## WGeSi [I4mm], Va_Ge[0], 27-atom cell, from the pure elements
PBE results
ΔE_f: 1.7 eV

## Mo5As4 [I4/m], (110) surface, 13.5 Å film
PBE results
remark: doubtful: it includes the strain energy of another functional's geometry
surface formation energy: 1.0 J m-2

## TiPtSe4 [P-3m1], Va_Ti[0], 24-atom cell, from the pure elements
SCAN results
remark: doubtful: it includes the strain energy of another functional's geometry
ΔE_f: 5.6 eV

## C [Fd-3m], (110) surface, 20.1 Å film, hydrogen-capped
PBE results
valence band maximum below the vacuum level: 3.0 eV

## B2 NiAl, (110)-oriented surface, 4.0 Å film
AM05 results
calculated energy gap: 0.0 eV
experimental value: bulk NiAl (CsCl structure, Pm-3m): band gap 0 eV (metallic, no gap)

## Al4N3F3 [C2], (100)-oriented surface, 4.1 Å film
PBE0@PBE results
valence band maximum below the vacuum level: 5.7 eV

## BiSb3Se2S4 [Pm]
PBEsol0 results
calculated energy gap: 1.1 eV

## MgCd2Zn3O6 [C2]
PBE results
volume per atom: 14 Å^3/atom

## In3GaTe4 [Pm]
PBE+D3(BJ) results
volume per atom: 33 Å^3/atom

## TiGeSi [Fdd2], Zr substituting for Ti, 8.33% Zr
r2SCAN+D3(BJ) results
density of electronic states g(E) within roughly 0.4 eV on either side of the Fermi level: 0.331 states/eV per atom

## Sc2In2AlN5 [C2/m]
PBEsol results
harmonic mean of the directional hole effective masses: 0.713 m_0

## TiMoSe4 [P-6m2], S_Se (next to 3 Mo), 1 in 16
rev-vdW-DF2 results
density of electronic states g(E) within roughly 0.4 eV on either side of the Fermi level: 0.274 states/eV per atom

## SnGe2N4 [P21/m], (010) surface, 6.4 Å film
PBE results
calculated lowest direct band-gap energy E_dir: 0.585 eV

## Ca2PI [R-3m], (11-20)-oriented surface, 17.2 Å film
PBE0@PBE results
valence band maximum below the vacuum level: 4.7 eV

## ZrPtSe4 [P2/m], 2D form, 4 layers
r2SCAN results
remark: doubtful: the cells may differ in a second way, such as a distortion that only some of them made, so their differences needn't come from the stated change
calculated lowest direct band-gap energy E_dir: 0.743 eV

## Rb2CaH4 [I4/mmm], (001)-oriented surface, 21.9 Å film
HSE06@PBE results
calculated energy gap: 4.2 eV

## Ni2CuSn [Cmcm], (001)-oriented surface, 8.6 Å film
LDA results
remark: doubtful: it includes the strain energy of another functional's geometry
surface formation energy: 1.6 J m-2

## LiIO3 [P63], (10-10) surface, 4.7 Å film
WC results
calculated energy gap: 4.2 eV
experimental value: bulk LiIO3 (P63): band gap 4.43 eV (experimental indirect gap at room temperature)

## CuTe2Cl [P21/c], 2D form, 1 layer
PBE+D3(BJ) results
valence band maximum below the vacuum level: 5.0 eV

## Mg2SnBr6 [C2/m]
PET-OMat-S+D3(BJ) (machine-learned potential) results
bulk modulus B: 17 GPa

## Hf3ZrO8 [Pmm2], Va_O[0] (site 1 of 6), 48-atom cell, from the pure elements
PBEsol results
ΔE_f: 5.9 eV

## Sr [Im-3m], (001) surface, 11.7 Å film
PET-OMat-S (machine-learned potential) results
surface formation energy: 0.3 J m-2

## SnO2 [P63mc]
r2SCAN+D3(BJ) results
volume per atom: 13 Å^3/atom
experimental value: SnO2 (P42/mnm): volume 11.92 Å³/atom (diffraction)

## CaC2-type BaO2, (001)-oriented surface, 16.9 Å film
r2SCAN results
surface formation energy: 0.3 J m-2

## MgZrNi2In [Cmmm]
PBEsol results
ΔE_f: -0.3 eV/atom

## 1T-SnSSe, 2D form, 3 layers
r2SCAN+D3(BJ) results
remark: doubtful
electron affinity χ: 5.7 eV

## NbMoC2 [Pmm2], Va_Mo[0], 32-atom cell
r2SCAN results
density of electronic states g(E) within roughly 0.4 eV on either side of the Fermi level: 0.467 states/eV per atom

## InGaAs2 [P1], neutral In-on-Ga antisite (site 1 of 3), 24-atom cell, from the pure elements
PET-OMat-S (machine-learned potential) results
ΔE_f: 0.3 eV

## GaAl2As3, (010)-oriented slab, about 12 Å thick ({110} on the underlying cubic axes), with P for the outermost As
HSE06@PBE results
calculated energy gap: 1.7 eV

## 3R-MoSSe, 2D form, 4 layers
optB86b-vdW results
remark: doubtful
electron affinity χ: 3.8 eV

## YScAl2N4 [Pmm2]
HSE06 results
calculated energy gap: 1.8 eV

## TiAl [P-6m2], (11-20)-oriented surface, 5.7 Å film
PBE results
remark: doubtful: it includes the strain energy of another functional's geometry
surface formation energy: 1.5 J m-2